Calculated properties

crystal; symmetry; case; theory; remark; mean atomic volume [Å³ per atom]; observed
InN; -; -; PBEsol; -; 15.5; volume 15.39 Å³/atom (diffraction)
NiIr2CoSi4; No. 6; -; SevenNet-0 (machine-learned potential); -; 13.1; -
CrHfC2; No. 123; -; PBE; "not the ground state; doubtful: the cell isn't fully relaxed"; 10.9; -
Ga2NAs; No. 160; -; r²SCAN; -; 16.8; -
rock-salt LiCl; No. 225; at p = 6 GPa; LDA; -; 13.6; LiCl (Fm-3m) at ambient pressure: volume 17.00 Å³/atom (diffraction)
NaHZnP2O7; P-1; -; PBE; -; 11.3; volume 10.75 Å³/atom (diffraction)
GeSi3C3Sn; No. 5; (001) plane strained biaxially by +1.5%; PBEsol; -; 14.1; -
GaSb; No. 119; -; PBEsol; -; 22.8; -
orthorhombic GeS; -; -; LDA; -; 18.9; volume 20.54 Å³/atom (diffraction)
Ga2CaP2; No. 194; at p = 2 GPa; PBE; -; 20.8; -
Cd; No. 225; -; PET-MAD-S 1.6 (machine-learned potential); -; 21.3; Cd (P63/mmc): volume 21.59 Å³/atom (diffraction)
Y3ScIn2N6; Pmmm; +2% biaxial strain in the (001) plane; PET-OMAD-S (machine-learned potential); -; 13.7; -
WC-type HfN; -; -; PBE; -; 12.1; HfN (Fm-3m): volume 11.53 Å³/atom (diffraction)
WMo3; P2/m; -2.4% uniaxial strain along [001]; EAM (force field); -; 15.6; -
Nb2CN; No. 156; -; PBE; -; 13.7; -
Sn2Au2AgIn; No. 71; -; PBEsol; -; 21.1; -